Computed values

Crystal & Symmetry & Case & Functional & Remark & Calculated E$_g$^dir [eV] & measured \\
\hline
Cu2SnS3 & Cc & (010) surface, 5.7 Å film & HSE06 & - & 1.286 & - \\
SnSi$_5$ (tin silicide) & Imm2, no. 44 & (010) facet, 11.9 Å film, hydrogen-capped & PBEsol & - & 0.511 & - \\
Sb$_2$Te$_3$ & Pnma, no. 62 & - & revPBE+D3(BJ) & - & 0.327 & - \\
Si2CN4 & Aea2 & (100) surface, 11.0 Å film & LDA & - & 3.615 & - \\
ordered InSe$_{0.5}$S$_{0.5}$ & Cm, no. 8 & 2D form, 1 layer & PBE0@PBE & - & 3.222 & - \\
rock-salt InN & Fm-3m & - & LDA & doubtful: the gap is so narrow that the bands may be crossed or inverted & 0.984 & InN (P63mc): band gap = 0.7 eV (approximate) \\
ordered In$_{0.5}$Ga$_{0.5}$Se & R3m, no. 160 & 2D form, 1 layer & PBE0@PBE & - & 3.112 & - \\
R-Nb$_2$O$_5$ & C2/m, no. 12 & (100) facet, 12.9 Å film & HSE06@PBE & - & 4.374 & bulk Nb2O5 (orthorhombic, Pbam): band gap = 3.5 eV \\
Sb$_2$SeTe$_2$ & Cm, no. 8 & (010) facet, 4.2 Å film & PBE & - & 1.558 & bulk Sb2SeTe2 (R-3m): band gap = 0.34 eV (296 K, optical transmission) \\
TaNbO5 & Cm & (010) surface, 9.6 Å film & PBE0@PBE & - & 4.880 & - \\
MoAsBr & R3m, no. 160 & - & rev-vdW-DF2 & - & 0.779 & - \\
BaS (barium sulfide) & P6$_3$/mmc, no. 194 & (11$\bar{2}$0) facet, 8.7 Å film & HSE06@PBE & - & 3.176 & bulk BaS (NaCl structure, Fm-3m): smallest direct gap = 3.94 eV (2 K, at X) \\
SnSiO4 & Pc & (010) surface, 16.0 Å film & PBEsol & - & 2.812 & - \\
ordered AlP$_{0.25}$As$_{0.75}$ & Cm, no. 8 & (010) facet, 6.0 Å film & HSE06@PBE & - & 1.014 & - \\
CdSnO$_3$ (cadmium tin oxide) & C2/m, no. 12 & - & PBE & - & 0.846 & CdSnO3 (Pnma): band gap = 3.0 eV (powder) \\
CaMgGe (calcium magnesium germanide) & F$\bar{4}$3m, no. 216 & - & HSE06@PBE & - & 1.612 & - \\